Computed values

[r2SCAN meta-GGA] yttrium oxide Y2O3 in R-3c: volume = 15 Å³ per atom [lab value: Y2O3 (Ia-3): volume 15.07 Å³/atom (298 K, diffraction)]